- TiNbO3N (P21): DD-RSH-CAM with spin-orbit coupling theoretical VBM–CBM gap 3.73 eV
- Na2Cs2Se (R-3m): PBEsol bulk modulus K 8 GPa
- half-Heusler NiZrGe (F-43m): r2SCAN+rVV10 theoretical direct gap E_g^dir 1.28 eV
- (112) Zn2SiSe4 surface (I-4): r2SCAN+rVV10 surface formation energy 0.68 J/m2
- ThAgNSe (P4/nmm): HSE06 E_form -1.39 eV per atom
- orthorhombic germanium telluride: r2SCAN+rVV10 mass density 6.22 g/cm^3, E_hull (compound itself excluded from the hull) 42 meV per atom, cohesive energy 3.29 eV per atom; vs experiment: GeTe (R3m): density 6.2 g/cm³, cohesive energy 589 kJ/mol (heats of formation)
- Ga2In6SeS7 (R3m): r2SCAN+rVV10 max. AOFM for longitudinal acoustic waves 853.50 10⁻¹⁵ s³/kg, maximum Brillouin figure of merit n⁷p²/(ρv) 1681 10⁻⁹ m² s/kg, orientation-averaged dn/dp 63.96 10⁻³ per GPa, maximum stress-optic coefficient 102.96 per TPa
- InGeS (P-3m1): r2SCAN+rVV10 E_form -0.46 eV per atom
- In3Se4 (C2/m): r2SCAN+rVV10 bulk modulus K 47 GPa
- Pt4Ge3As2Te3 (R3): r2SCAN+rVV10 E_form -0.49 eV per atom
- SrBiHfO4 (I4mm): r2SCAN mass density 8.32 g/cm^3, E_hull (compound itself excluded from the hull) 269 meV per atom, cohesive energy 5.76 eV per atom, N(E_F) 0.18 per eV per atom
- tetragonal zirconia: HSE06 with spin-orbit coupling theoretical VBM–CBM gap 5.71 eV; vs experiment: band gap 5.8 eV (tetragonal)
- Hf4NH5 (R-3m): r2SCAN bulk modulus K 174 GPa
- (110) zinc blende indium nitride surface: r2SCAN+rVV10 surface formation energy 1.73 J/m2
- Zr5Al4 (P63/mcm), (0001) surface: r2SCAN surface formation energy 1.93 J/m2
- FeLaC2 (Amm2): r2SCAN largest site-resolved magnetic moment 1.98 μB, magnetisation μ_0M 0.00 T, absolute value of the spin polarization at E_F 0.00 %, energy gain of the FM state over the most stable alternative spin configuration -116 meV per magnetic atom
- Sc2SnS5 (C2/m), (201) surface: r2SCAN surface formation energy 0.37 J/m2
- GaYPr8 (P4/mmm): PBEsol mass density 6.68 g/cm^3, E_hull (compound itself excluded from the hull) 43 meV per atom, N(E_F) 1.31 per eV per atom
- In3TlCd7KRb2Sb13 (Cm): HSE06 theoretical direct gap E_g^dir 0.86 eV
- ScCu3O6 (Cmmm): r2SCAN+U net magnetic moment μ 0.00 μB per atom
- Mn2Cu6S5 (Cc), temperature: 300: Boltzmann equation in r2SCAN (remark: without scattering by spins) average lattice thermal conductivity at 300 K from the Boltzmann transport equation with r2SCAN 0.94 W m⁻¹ K⁻¹, 300 K lattice thermal conductivity (LTC) in the lowest-κ direction from r2SCAN Boltzmann transport calculations 0.75 W m⁻¹ K⁻¹, lattice thermal conductivity anisotropy ratio κ_max/κ_min at 300 K (BTE, r2SCAN) 1.39
- CaPtAuRhO6 (P2/m), temperature: 300: Boltzmann equation in PET-MAD, on a structure that the potential relaxed and DFT didn't proportion of lattice thermal conductivity due to interband phonon tunnelling at 300 K (Boltzmann transport, machine-learned interatomic potential) 0.42 %, four-phonon scattering fraction for heat-carrying phonons at 300 K (BTE, MLIP) 3.6 %, Λ at κ_cum/κ_L = 0.5 (MLP-based phonon BTE, 300 K) 135.6 nm, lattice thermal conductivity along the a axis at 300 K from the Boltzmann transport equation with a machine learning interatomic potential 31.65 W m⁻¹ K⁻¹, lattice thermal conductivity along the b axis at 300 K from the Boltzmann transport equation with a machine-learning potential 41.18 W m⁻¹ K⁻¹, phonon thermal conductivity along the c axis at 300 K from the BTE with an ML potential 31.67 W m⁻¹ K⁻¹
- Mg3ZnO8 (R-3), temperature: 300: r2SCAN r2SCAN-BTE phonon thermal conductivity at 300 K, maximised over all directions 15.37 W m⁻¹ K⁻¹, Tr(κ_L)/3 of the isotopically pure material at 300 K (BTE, r2SCAN functional) 15.56 W m⁻¹ K⁻¹, Γ_4ph/Γ_total of heat-carrying phonons at 300 K (r2SCAN, BTE) 5.0 %, thermal-conductivity-weighted median phonon mean free path at 300 K from r2SCAN BTE calculations 36.0 nm, lattice thermal conductivity κ_a at 300 K from r2SCAN BTE calculations 14.82 W m⁻¹ K⁻¹, component of the lattice thermal conductivity tensor along b at 300 K (DFT-r2SCAN, BTE) 14.82 W m⁻¹ K⁻¹
- calcium titanate (Pbcm): r2SCAN mean atomic volume 11.2 Å^3/atom; vs experiment: CaTiO3 (Pnma): volume 11.18 Å³/atom (298 K, diffraction)